Crystal, Symmetry, Case, Functional, Result, experimental value
Rb₃ClBr₂, "P3̄m1, trigonal", same cell size and shape as Cs₃ClBr₂, DD-r²SCANH, calculated band gap 7.32 eV, -
tetragonal palladium oxide, -, +2% [001] uniaxial strain, DFT (PBEsol), mean atomic volume 12.4 Å3/atom, unstrained PdO (P42/mmc): volume 12.23 Å³/atom (diffraction)
RbTlIn₂Cl₄, "P2/m, monoclinic", -, r2SCAN meta-GGA, shortest In nearest-neighbour distance 3.206 Å; distance from indium to the furthest atom in its first coordination sphere 3.221 Å, -
Sr₂HfAlO₆, "Fm3̄m, cubic", -, PET-OMAD-S (machine-learned potential), G_Hill 80.18 GPa; modulus of elasticity (Hill average) 206.3 GPa; c11 292.6 GPa; c12 95.51 GPa; c44 69.84 GPa; Poisson's ratio (Voigt–Reuss–Hill average) 0.287, -
LaInAl₂N₄, "I4̄, tetragonal", -, r2SCAN meta-GGA, average electron effective mass 0.24 mₑ, -
Nb₂WMo, "Cmm2, orthorhombic", -, SCAN, DOS near EF (about ±0.2 eV) 0.631 states/eV per atom; mean Fermi velocity ⟨vF⟩ 6.336 10⁵ m/s, -
HfPd₂Ag, "I4/mmm, tetragonal", same cell size and shape as HfPd₂Cu, PET-OMat-S (machine-learned potential), minimum optical phonon frequency ω_min at the Γ point (imaginary modes negative) 124.8 1/cm, -
Pt2SSe2Te, P3m1, -, optB88-vdW, mean atomic volume 22.4 Å3/atom, -